Crystal & Symmetry & System & expt. & Method & Remark & Result \\
\hline
Zn$_{6}$NAsBi$_{2}$ & Fm$\bar{3}$m, cubic & - & - & r²SCAN & - & unit-cell parameter a 9.115 Å; mass density 7.886 g/cm³; mean NN distance 2.332 Å \\
TiBa$_{3}$O$_{5}$ & P$\bar{4}$3m, cubic & - & - & HSE06 & - & Poisson's ratio (Voigt–Reuss–Hill average) 0.369; v$_{L}$ (polycrystal) 4.486 km/s; speed of sound (shear waves, polycrystal) 2.045 km/s; Debye temperature (elastic) 254.9 K \\
CsVCl6 & F-43m & - & - & GGA-PBEsol & - & effective mass of electrons 2.21 mₑ \\
Au$_{3}$Ta & I4/mmm, tetragonal & - & - & r2SCAN+SOC & - & ΔE$_{f}$ 0.0 eV per atom \\
Sc2Co2Al & Immm & - & - & r²SCAN & - & compression modulus 123 GPa \\
XA-type CoFe$_{2}$Si & - & +3% biaxial strain in the (001) plane & unstrained CoFe2Si (F-43m): saturation moment per atom = 1.22 μB (polycrystal, 5 K, SQUID magnetometry at 5 T) & r²SCAN & - & net spin moment 1.4 μB per atom \\
PbW$_{3}$ & Pm$\bar{3}$n, cubic & +1.5% biaxial strain in the (111) plane & - & r²SCAN & doubtful: two programs disagree under PBEsol & optical extinction coefficient at a wavelength of 589 nm 3.088 \\
CoO & P4$_{2}$/mmc, tetragonal & - & CoO (Fm-3m): density = 6.39 g/cm³ (293 K) & r²SCAN & - & unit-cell parameter a 2.717 Å; c-axis lattice parameter 5.095 Å; mass density 6.614 g/cm³; mean NN distance 1.862 Å \\
ZnAl2SnO6 & R3 & - & - & r²SCAN & - & effective mass of electrons 0.35 mₑ \\
C$_{6}$N$_{4}$ & P2$_{1}$/c, monoclinic & at 8 GPa & - & r2SCAN+rVV10 & - & calculated minimum direct energy gap 1.740 eV \\
Ge$_{6}$NbTe$_{8}$ & R$\bar{3}$, rhombohedral & - & - & rev-vdW-DF2 & - & ΔE$_{f}$ 0.0 eV per atom \\
SnPbCd2Br4I4 & P-1 & - & - & r2SCAN+rVV10+SOC & - & effective mass of electrons 0.62 mₑ \\
Cr$_{3}$Sr$_{2}$O$_{3}$S$_{2}$ & Pbam, orthorhombic & - & - & PET-OMat-S (machine-learned potential) & - & cell volume per atom 16 A^3/atom \\
Al$_{3}$Co$_{6}$MoHf$_{2}$ & P4/mmm, tetragonal & - & - & GGA-PBEsol & - & spin polarisation in the vicinity of the Fermi level 1.95 % \\
Kr & P6$_{3}$/mmc, hexagonal & -1% uniaxial strain along [1-100] & - & LDA & - & hole effective mass (harmonic mean over directions) 1.733 mₑ \\
IrCo5Pt2 & Amm2 & - & - & PBEsol+DMFT & - & calculated energy gap 0.0 eV \\
RhCs$_{3}$O$_{4}$ & I4/mmm, tetragonal & - & - & PBEsol+DMFT & - & maximum PM-phase persistent d-shell moment 0.600 μB; highest instantaneous on-site magnetic moment of the d electrons 1.491 μB; mass enhancement m*/m 1.365 \\
Na4WO5 & I4 & - & - & GGA-PBEsol & - & elastic modulus C$_{33}$ 45.96 GPa; elastic modulus C$_{44}$ 40.61 GPa; Poisson's ratio (Voigt–Reuss–Hill average) 0.243; v$_{L}$ (polycrystal) 4.160 km/s; speed of sound (shear waves, polycrystal) 2.425 km/s; Debye temperature (elastic) 344.4 K \\
PbSnC$_{2}$ & P3m1, trigonal & - & - & r2SCAN+rVV10 & - & electronic density of states near the Fermi level (within about 0.4 eV) 0.149 states/eV per atom \\
Ni$_{13}$Pd$_{3}$ & P$\bar{6}$m2, hexagonal & at 2.5 GPa & - & r²SCAN & - & net spin moment 0.7 μB per atom \\
ZrTeS$_{2}$ & Pm, monoclinic & +1% biaxial strain in the (001) plane & - & HSE06+D3(BJ) & - & calculated minimum direct energy gap 0.822 eV \\
NiMgN & P4/mmm, tetragonal & - & - & RPA@r2SCAN & doubtful: it includes the strain energy of another functional's geometry & ΔE$_{f}$ -0.4 eV per atom \\
POF & P2$_{1}$, monoclinic & - & - & LDA & - & calculated energy gap 3.4 eV \\
Pt$_{4}$Ti$_{2}$HfSb$_{4}$ & Aem2, orthorhombic & - & - & HSE06 & - & calculated energy gap 1.4 eV \\